Simulation summary

| Compound | Symmetry | Case | Method | Remark | Result | experimental value |
|---|---|---|---|---|---|---|
| GeSi3C4 | P3m1 | - | DFT (PBE) | - | calculated band gap 1.98 eV | - |
| CdGa2Pb2 | Cmmm | - | r2SCAN+D3(BJ) | - | density of states within about 0.2 eV of the Fermi level 0.454 states/eV per atom | - |
| LaYAl2O6 | I-42m | 1.5 GPa | DFT (PBEsol) | - | calculated band gap 3.61 eV | - |
| CoFe | Cmmm | +1% uniaxial strain along [001] | DFT (PBEsol) | - | spin polarisation near the Fermi level -63.89 %; uniaxial stress, positive in tension 2.516 GPa | - |
| TiSiC2 | P63mc | +3% biaxial strain in the (0001) plane | mBJ | - | mean electron mass 0.48 m_e | - |
| CaPbTi2O6 | P4/mmm | - | DFT (PBEsol) | - | energy of formation -2.81 eV/atom | - |
| SnReSe4 | P-6m2 | sheared by +3.6% between the [11-20] and [1-100] axes | DFT-LDA | - | density of states within about 0.2 eV of the Fermi level 0.568 states/eV per atom | - |
| Mn4N | P-43m | - | DFT-LDA | without LO-TO splitting | top optical phonon 586 cm-1 | - |
| Ge2PdNiSi4 | Pm | - | DFT (PBE) | - | energy of formation -0.07 eV/atom | - |
| β-NaFeO2-type MgSiN2 | - | sheared by +3.6% between the [001] and [010] axes | HSE06@PBE | - | calculated band gap 5.42 eV | unstrained MgSiN2 (wurtzite-type superstructure, orthorhombic, Pna21): band gap = 5.6 eV (powder, X-ray absorption and emission spectroscopy) |
| LiGaSSe | P3m1 | - | vdW-DF-cx | - | density of states within about 0.2 eV of the Fermi level 0.244 states/eV per atom | - |
| CsRbPb2I6 | P4/mmm | - | DFT (PBE) | - | mean electron mass 0.15 m_e | - |
| YHg | Pm-3m | +2% biaxial strain in the (001) plane | LDA (VWN) | - | calculated band gap 0.00 eV | - |
| TiGePTe2 | - | atomically thin sheet, isotropic in-plane strain of -1% | DFT (r2SCAN) | doubtful | work function 4.89 eV | - |
| Ta2NbAl9 | Fmmm | +1.6% strain along the [001] axis, no transverse cell relaxation | DFT (PBEsol) | - | density of states within about 0.4 eV of the Fermi level 0.189 states/eV per atom; energy relative to the unstrained cell 3.805 meV/atom; uniaxial stress, positive in tension 4.689 GPa | - |
| ZnTlInO4 | R3m | - | DFT (PBE) | - | density 7.504 g/cm³; mean distance to the nearest neighbour 2.104 Å; lattice constant a 3.583 Å; lattice constant c 26.79 Å; mean distance from the In site to its 5 nearest neighbours 2.115 Å | - |
| CdAgPO4 | Cmcm | -1% biaxial strain in the (001) plane | HSE06@PBE | - | calculated smallest direct gap 3.650 eV | - |
| Nb2O5 | Pmmn | - | HSE06@PBE | - | calculated band gap 4.18 eV | Nb2O5 (orthorhombic, Pbam): band gap = 3.5 eV |
| Pt5TlSi | P4/mmm | under biaxial strain of +2.25% in the (001) plane | PBE+rVV10L | - | calculated band gap 0.00 eV | - |
| TiNbAl4 | Amm2 | - | PET-OMAD-S (machine-learned potential) | - | shear modulus (Hill average) 71.00 GPa; Young's modulus (Hill average) 175.1 GPa | - |
| Na3BiSe3 | P213 | at 0.5 GPa | DFT (r2SCAN) | - | hole mass (harmonic mean over directions) 1.480 m_e | - |
| Ti4CN | I-4m2 | - | DFT (PBE) | - | density of states within about 0.2 eV of the Fermi level 0.525 states/eV per atom | - |
| TaSnS2Se2 | P3m1 | - | PBE+D3(BJ) | - | energy of formation -0.54 eV/atom | - |
| ordered Zr0.5Ti0.5N | P4/mmm | 6 GPa | DFT (PBEsol) | - | lattice constant a 3.101 Å; lattice constant c 4.364 Å; density 6.613 g/cm³; mean distance to the nearest neighbour 2.182 Å; shortest distance from Zr to its first shell of neighbours 2.182 Å; longest distance from Zr to its first shell of neighbours 2.192 Å | - |
| TiSiO4 | P-6m2 | - | DFT (r2SCAN) | without LO-TO splitting | top optical phonon 1207 cm-1 | - |
| CoAl | R-3m | spins alternating (0001) planes | DFT-LDA | - | calculated band gap 0.00 eV | CoAl (Pm-3m): band gap = 0 eV (metallic, no gap) |
| MgZr2N3I | P4/mmm | - | DFT (PBEsol) | - | volume 15.2 Å³/atom | - |
| Sb2S3 | C2/m | +1.5% biaxial strain in the (001) plane | PBE+D3(BJ) | doubtful | static permittivity 52.1 | unstrained Sb2S3 (Pnma): static permittivity = 15 (in the basal plane) |
| Ni2InSb | Pmn21 | sheared by +5.4% between the [001] and [010] axes | DFT (PBE) | doubtful: the k-mesh, or the interpolation on it, may be too coarse | density of states within about 0.2 eV of the Fermi level 0.396 states/eV per atom | - |
| NiAs-type ScTe | - | - | DFT (PBE) | - | energy of formation -1.17 eV/atom | - |
| TaNb2PO10 | Pm | - | DFT (PBE) | - | calculated band gap 1.69 eV | - |
| Ba2LaNbO6 | Fm-3m | on the lattice of Ba2LuNbO6 | MACE-MPA-0 (machine-learned potential) | - | bulk modulus 202 GPa | - |